First-principles data

Ga2NP (Cm, no. 8), +1% uniaxial strain along [001] by DFT-PBEsol => ΔE vs. the undeformed cell 0.701 meV atom⁻¹, axial stress under uniaxial loading (tensile positive) 1.720 GPa
F7O2Rb3V2 (C2/c, no. 15) by DFT (r2SCAN) => highest spin moment of any atom 1.050 μB
AlLaO6Y2 (P3m1, no. 156), on the lattice of LaY2ScO6 by DFT (r2SCAN) => theoretical Eg^dir 3.585 eV
Al2Be2NiZn (Pm, no. 6), at 8 GPa by DFT-PBE => longest center-to-vertex distance in the Ni coordination polyhedron 2.591 Å, volumetric strain -7.310 %
Sn3Se2O4 (C2) by DFT-PBE => V/N 25.8 Å³/atom
Cd2S3Sr (Cmmm, no. 65) by PET-OMat-S (machine-learned potential) => V/N 26.8 Å³/atom
TaMoS4, sheet, +3% biaxial strain in its plane by DFT-PBE => workfunction 6.04 eV
BiSbSe2Te, isolated sheet by DFT-PBEsol => E_vac − E_CBM 4.78 eV
AlAs2In (P-3m1, no. 164), on the lattice of GaAlAs2 by DFT (r2SCAN) => electronic density of states near the Fermi level (within about 0.2 eV) 0.235 states/eV per atom, average Fermi velocity 6.582 10⁵ m/s
Mn2Se3 (R-3c, no. 167), on the lattice of Mn2S3 by AM05 => electronic density of states near the Fermi level (within about 0.2 eV) 0.701 states/eV per atom, highest spin moment of any atom 1.355 μB
Ni6PdPt (P4/mmm, no. 123) by DFT-PBEsol => unit-cell parameter a 3.594 Å, cell parameter along the c axis 7.188 Å, density 11.69 g/cm^3, average nearest-neighbor distance ⟨dNN⟩ 2.541 Å, minimum distance from Ni to its nearest neighbors 2.540 Å, longest center-to-vertex distance in the Ni coordination polyhedron 2.542 Å
MnO6TeY (C2/c, no. 15) by PBE+U => formation enthalpy -2.42 eV atom⁻¹
Ge2Pt3SiTa3 (P-6, no. 174) by DFT-PBE => density of states at the Fermi level 0.608 states/eV per atom
C3NV4 (Pm-3m, no. 221) by PET-OMat-S (machine-learned potential) (remark: without LO-TO splitting) => highest optical phonon frequency at Γ 655 1/cm
Mg3O5Zn2 (R-3m, no. 166), +2.25% shear strain between [1-100] and [11-20] by DFT-PBEsol => average nearest-neighbor distance ⟨dNN⟩ 2.101 Å, minimum distance from Mg to its nearest neighbors 2.088 Å, longest center-to-vertex distance in the Mg coordination polyhedron 2.131 Å
Mo4S5Te3 (Cm, no. 8) by HSE06@PBE => theoretical Eg^dir 1.415 eV
Ag3AlO3 (R32, no. 155) by SevenNet-0 (machine-learned potential) => lowest ω_opt(Γ) (< 0 if imaginary) -98.09 1/cm
ScInO3 (C2/m) by SCAN (remark: doubtful: it includes the strain energy of another functional's geometry) => formation enthalpy -2.81 eV atom⁻¹
thallium(I) iodide, isolated sheet by DFT (r2SCAN) => E_vac − E_CBM 2.28 eV
GaInN2 (R-3m, no. 166) by PW91 => theoretical Eg^dir 0.486 eV [experimental value: In0.5Ga0.5N (alloy, wurtzite, P63mc): band gap 1.75 eV (film, 295 K, optical absorption)]
Rb2NaYF6 (Fm-3m), on the lattice of Cs2NaYF6 by DFT-PBE (remark: doubtful) => hole eff. mass (directional harmonic avg.) 5.027 m_e
HfN4Nb2Ti (P2/m, no. 10) by DFT-PBE => electronic density of states near the Fermi level (within about 0.2 eV) 0.402 states/eV per atom
LiRbS (P4/nmm, no. 129) by DFT-PBEsol => V/N 22.8 Å³/atom [experimental value: volume 23.67 Å³/atom (diffraction)]
C3PbSi3Sn (P3m1, no. 156) by r2SCAN+rVV10 => electronic density of states near the Fermi level (within about 0.2 eV) 0.192 states/eV per atom